First-principles data

When In3AuNi2 [Cmmm, No. 65] is calculated with r²SCAN, the density of states within about 0.2 eV of the Fermi level is 0.486 states/eV per atom, the Drude plasma energy (mean over directions) is 5.205 eV and the resistivity times mean free path, ρλ (mean over directions) is 12.27 10⁻¹⁶ Ω m².
We ran vdW-DF2 on B19 MoIr [Pmma] (-1% biaxial strain in the (001) plane) and found that its density of states within about 0.2 eV of the Fermi level is 0.797 states/eV per atom, its mean Fermi velocity is 5.053 10⁵ m/s, its energy relative to the unstrained cell is 5.884 meV/atom and its mean in-plane stress, positive in tension is -5.737 GPa.
We ran rVV10 on Hf3S2Se3Te [P3m1, No. 156] ((0001) in-plane biaxial strain of -2.4%) and found that its density of states within about 0.2 eV of the Fermi level is 0.195 states/eV per atom, its energy relative to the unstrained cell is 10.55 meV/atom and its mean in-plane stress, positive in tension is -2.940 GPa.
We ran r2SCAN+SOC on Zn3Au2Ni [P4/mmm, No. 123] and found that its density of states within about 0.2 eV of the Fermi level is 0.335 states/eV per atom.
We ran HSEsol on NbHf2C2 [R-3m, No. 166] and found that its density of states within about 0.2 eV of the Fermi level is 0.586 states/eV per atom.
When AlZn2AgLa [Imm2, No. 44] is calculated with r²SCAN, the density of states within about 0.2 eV of the Fermi level is 0.603 states/eV per atom, the Drude plasma energy (mean over directions) is 4.725 eV and the resistivity times mean free path, ρλ (mean over directions) is 12.86 10⁻¹⁶ Ω m².
We ran MS2 on In2Ti6P [P-62m, No. 189] and found that its density of states within about 0.2 eV of the Fermi level is 0.776 states/eV per atom.
When Cu2Pt3 [P-3m1, No. 164] is calculated with LAK, the density of states within about 0.2 eV of the Fermi level is 0.720 states/eV per atom.
We ran r2SCAN-L on CdSr2Si [Amm2, No. 38] and found that its density of states within about 0.2 eV of the Fermi level is 0.700 states/eV per atom and its mean Fermi velocity is 2.260 10⁵ m/s.
We ran LDA on AlAu2Sr [R-3m, No. 166] and found that its density of states within about 0.2 eV of the Fermi level is 0.445 states/eV per atom and its mean Fermi velocity is 7.437 10⁵ m/s.
We ran PBEsol on Y3Co2Ga [P4/mmm] and found that its density of states within about 0.2 eV of the Fermi level is 0.545 states/eV per atom, its shear modulus (Hill average) is 37.26 GPa, its Young's modulus (Hill average) is 97.28 GPa, its elastic constant C11 is 140.3 GPa, its elastic constant C12 is 51.01 GPa and its elastic constant C13 is 65.17 GPa.
When PdCu4Sb [F-43m] is calculated with OFR2, the density of states within about 0.2 eV of the Fermi level is 0.396 states/eV per atom.
When Pt2RhSi [C2/m, No. 12] is calculated with r²SCAN, the density of states within about 0.2 eV of the Fermi level is 0.702 states/eV per atom.
We ran r²SCAN on IrRhZnAl [F-43m] (-1.6% biaxial strain in the (110) plane) and found that its density of states within about 0.2 eV of the Fermi level is 0.231 states/eV per atom, its mean Fermi velocity is 9.767 10⁵ m/s, its energy relative to the unstrained cell is 9.657 meV/atom and its mean in-plane stress, positive in tension is -7.522 GPa.
We ran rSCAN on GaNi4Y [Cmmm, No. 65] (in the YNi4Si lattice) and found that its density of states within about 0.2 eV of the Fermi level is 0.491 states/eV per atom.
When Nb [Im-3m, No. 229] (+1.5% [001] uniaxial strain, lateral dimensions fixed) is calculated with BLYP, the density of states within about 0.2 eV of the Fermi level is 1.720 states/eV per atom, the mean Fermi velocity is 5.050 10⁵ m/s, the Drude plasma energy (mean over directions) is 8.745 eV, the Drude plasma energy (in the basal plane) is 8.780 eV, the Drude plasma energy (along c) is 8.675 eV and the resistivity times mean free path, ρλ (mean over directions) is 4.039 10⁻¹⁶ Ω m². In experiments on unstrained Nb (Im-3m), the plasma energy is 7.91 eV (from infrared Drude fit, optical), the plasma energy is 7.21 eV (from infrared Drude fit, optical) and the product of resistivity and mean free path is 3.7 10⁻¹⁶ Ω m² (the empirical constant of Goodman and Kuhn).
We ran MS-PBEl on VNb2Si2 [P4/mbm, No. 127] and found that its density of states within about 0.2 eV of the Fermi level is 0.666 states/eV per atom.
When Zn2BaSi [R-3m, No. 166] (in the BaCu2Si lattice) is calculated with LDA, the density of states within about 0.2 eV of the Fermi level is 0.518 states/eV per atom and the mean Fermi velocity is 5.130 10⁵ m/s.
When 3R-TaSe2 [R3m, No. 160] is calculated with BEEF-vdW, the density of states within about 0.2 eV of the Fermi level is 0.834 states/eV per atom and the mean Fermi velocity is 2.493 10⁵ m/s.
When ZnPtCoTa [I-4m2, No. 119] is calculated with r²SCAN, the density of states within about 0.2 eV of the Fermi level is 0.302 states/eV per atom and the mean Fermi velocity is 2.691 10⁵ m/s.
When TiGa2In2N5 [R3m, No. 160] is calculated with rev-vdW-DF2, the density of states within about 0.2 eV of the Fermi level is 0.254 states/eV per atom, the spin polarisation near the Fermi level is -2.43 % and the largest spin moment on one atom is 0.439 μB.
We ran HSE06 on GaMn [Cmcm, No. 63] and found that its density of states within about 0.2 eV of the Fermi level is 0.467 states/eV per atom, its spin polarisation near the Fermi level is -39.95 % and its largest spin moment on one atom is 4.076 μB.
We ran HSE12 on Al7GaSr2 [P-4m2, No. 115] and found that its density of states within about 0.2 eV of the Fermi level is 0.161 states/eV per atom.
When Ag2PtPd [P4/mmm] is calculated with HSEsol, the density of states within about 0.2 eV of the Fermi level is 0.274 states/eV per atom and the mean Fermi velocity is 11.80 10⁵ m/s.
When V2Hf2CN2 [Imm2, No. 44] is calculated with r2SCAN+SOC, the density of states within about 0.2 eV of the Fermi level is 0.534 states/eV per atom.
When Hf3C2N [I4/mmm, No. 139] is calculated with r2SCAN+rVV10+SOC, the density of states within about 0.2 eV of the Fermi level is 0.182 states/eV per atom.
We ran HSE03 on TaSiP [P4/nmm, No. 129] and found that its density of states within about 0.2 eV of the Fermi level is 0.185 states/eV per atom, its shear modulus (Hill average) is 130.7 GPa, its Young's modulus (Hill average) is 319.4 GPa, its elastic constant C11 is 345.5 GPa, its elastic constant C12 is 109.1 GPa and its elastic constant C13 is 90.76 GPa.
When Sr3CuAg2As3 [R32] is calculated with HSE12s, the density of states within about 0.2 eV of the Fermi level is 0.051 states/eV per atom.
When In3LiSc3Si2 [P-62m, No. 189] is calculated with AM05, the density of states within about 0.2 eV of the Fermi level is 0.470 states/eV per atom.
When VNb2B4 [Immm, No. 71] is calculated with optB88-vdW, the density of states within about 0.2 eV of the Fermi level is 0.380 states/eV per atom.
When MgSc3O [Pm-3m, No. 221] is calculated with r²SCAN, the density of states within about 0.2 eV of the Fermi level is 0.520 states/eV per atom, the Drude plasma energy (mean over directions) is 2.843 eV and the resistivity times mean free path, ρλ (mean over directions) is 20.27 10⁻¹⁶ Ω m².
We ran LDA on AlGa3P2Sb2 [P3m1, No. 156] (uniaxially strained by -1% along [11-20]) and found that its density of states within about 0.2 eV of the Fermi level is 0.044 states/eV per atom.